formula  symmetry  case  method  remark  calculated band gap [eV]  lab value
trigonal C4NbSiZr2  P3m1  -  optB88-vdW  -  0.00  -
monoclinic MoS2SnTe2  C2  -  r²SCAN  -  0.87  -
cubic intermetallic LiTaIrIn  F-43m  -  DD-RSH-CAM  -  1.26  -
monoclinic hafnium zirconium oxide HfZrO4  P21/m  -  sX-LDA  -  5.81  -
chalcopyrite P2SiZn  I-42d  -  mBJ  -  2.03  band gap 2.07 eV (chalcopyrite, pseudodirect)
orthorhombic N2OTaY  Ima2  -  PBEsol  -  1.09  N2OTaY (alloy, Pnma): band gap 2.1 eV (diffuse reflectance)
monoclinic barium tin oxide BaSn2O3  C2/c  -  DD-RSH-CAM  -  2.10  -
tetragonal AsGa4Sb3  I-42m  -  B3PW91  -  0.91  GaAs0.25Sb0.75 (alloy, F-43m): band gap 0.68 eV (polycrystal, 300 K, optical)
rhombohedral barium indium rhodium oxide Ba2InRh3O8  R3m  -  HSE06  -  2.98  -
tetragonal B2GeMgN4  I-42m  +2.4% [100] uniaxial strain, lateral dimensions fixed  GW (G₀W₀@HSE06)  -  4.75  -
tetragonal Br5Cs2MoO  I4mm  +3% equibiaxial strain in (001)  AM05  -  0.48  -
cotunnite-type H2Sr  Pnma  -  LDA  -  2.76  -
cubic magnesium cadmium sulfide MgCd3S4  P-43m  -  B3PW91  -  2.99  -
KBa2BiO5  Immm  -2% biaxial strain in the (010) plane  r2SCAN+D3(BJ)  -  2.18  -
BAl3P2Sb2  Cm  -  HSEsol+SOC  doubtful  0.23  -
rhombohedral strontium titanium oxide SrTiO3  R-3  -  PBEsol+DMFT  -  4.91  SrTiO3 (perovskite, Pm-3m): band gap 3.3 eV